Simulation summary

Q: What does r2SCAN+rVV10 give for orthorhombic CsInBiSb₃ (Pnma)?
A: The bulk modulus K is 23 GPa.

Q: What does r2SCAN+rVV10 give for orthorhombic Be₂SiC₂ (Ibca)?
A: The magnetic moment is 0.00 Bohr magnetons per atom.

Q: What does DFT (r2SCAN) give for cubic SrVO₃?
A: The absolute reflectance anisotropy between polarizations at 555 nm is 0 points.

Q: What does DFT (r2SCAN) give for cubic Ba₂Ir₃O₉ (I23)?
A: The maximum local moment m_max is 0.42 μ_B, the μ0M is 0.00 T, the Fermi-level spin polarization magnitude is 0.00 % and the energy by which FM order is favored over the best competing order is -9 meV per magnetic atom.

When Bi12SiO20 (I23) is measured, the volume is 15.63 Å³/atom (diffraction).
Q: What does hybrid DFT (HSE06) give for tetragonal Bi₁₂SiO₂₀ (I4̄)?
A: The volume per atom is 16.4 Å3/atom.

Q: What does DFT (r2SCAN) give for tetragonal ScHfZrN₃ (I4mm)?
A: The bulk modulus K is 254 GPa.

Task: estimate the r2SCAN+D4 result for tetragonal LiAgSe (P4/mmm).
Answer: formation energy from the elements -0.75 eV atom⁻¹

Task: estimate the hybrid DFT (HSE06) result for tetragonal ZnMn₂WN₄ (I4̄2m) (temperature: 300).
Answer: τ_4ph⁻¹/τ_tot⁻¹ for heat-carrying phonons at T = 300 K (HSE06, Boltzmann equation) 7.7 % and Λ50 at 300 K (phonon BTE, HSE06) 122.9 nm

Task: estimate the DFT (r2SCAN) result for RhPtSi (F-43m).
Answer: density 12.20 g/cc, ΔE vs. competing phases -107 meV/atom, E_coh per atom 6.13 eV atom⁻¹ and total density of states (TDOS) at EF 0.31 per eV per atom

Task: estimate the Boltzmann equation in PET-MAD, on a structure that the potential relaxed and DFT didn't result for KNa2P (Fm-3m) (temperature: 300).
Answer: off-diagonal share of the lattice thermal conductivity at 300 K in an MLIP-based BTE calculation 15.90 %, τ_4ph⁻¹/τ_tot⁻¹ for heat-carrying phonons at T = 300 K (machine-learned potential, Boltzmann equation) 17.6 %, thermal-conductivity-weighted median phonon mean free path at 300 K from the BTE with a machine-learning interatomic potential 5.7 nm, BTE-calculated a-axis lattice thermal conductivity κL at T = 300 K using a machine learning potential (MLP) 1.20 W/(m K), b-axis lattice thermal conductivity at 300 K (machine-learned interatomic potential, phonon BTE) 1.20 W/(m K) and lattice contribution to the c-axis thermal conductivity at 300 K from Boltzmann transport theory with a machine learning potential (MLP) 1.20 W/(m K)

Task: estimate the r2SCAN+D4 result for rhombohedral Hf₂Al₄C₅ (R3̄m).
Answer: volume per atom 11.7 Å3/atom

Q: What does DFT (r2SCAN) give for a (100) slab of monoclinic FeCoSi₂ (P2₁)?
A: The workfunction is 4.63 eV.